TaP (P-6m2) (+2.4% biaxial strain in the (0001) plane) was studied in GGA-PBE (remark: without LO-TO splitting), where its maximum zone-center phonon frequency (no LO-TO splitting) equals 351 cm^-1. In experiments on unstrained TaP (I41md), the highest zone-centre phonon is 411 cm⁻¹ (single crystal, Raman at room temperature). CuAl2-type Zr2Fe was studied in LAK, where its calculated band gap Eg equals 0.00 eV. As measured, it has a band gap of 0 eV (C16, a metal, no gap). NbAg (P4/nmm) (+1% biaxial strain in the (001) plane, other dimensions held) was studied in GGA-PBE, where its average DOS within approximately ±0.2 eV of the Fermi level equals 0.789 states/eV per atom and its mean Fermi speed equals 4.009 10⁵ m/s. MoWN2 (P-6m2) (-1% biaxial strain in the (0001) plane) was studied in GGA-PBEsol, where its cell volume per atom equals 9.9 A^3/atom. Within DFT-LDA, orthorhombic CoRuGeSi (Pmn21) is found to have a net magnetization of 0.08 μB/atom. Within r²SCAN, trigonal Pb6SeTe5 (P-3m1) (ε_[11-20] = -2%, uniaxial) is found to have a calculated lowest direct band-gap energy E_dir of 0.958 eV. A sheet of CoCl2 was studied in GGA-PBEsol, where its maximum local spin moment equals 2.430 μB. Within PET-OMat-S (machine-learned potential), tetragonal Fe-Co-Pt compound Fe4CoPt5 (P4/mmm) is found to have a G_Hill of 140.4 GPa, an E_Hill of 338.8 GPa, a C11 of 445.0 GPa, a C12 of 45.61 GPa, a C13 of 124.0 GPa and a C33 of 272.2 GPa.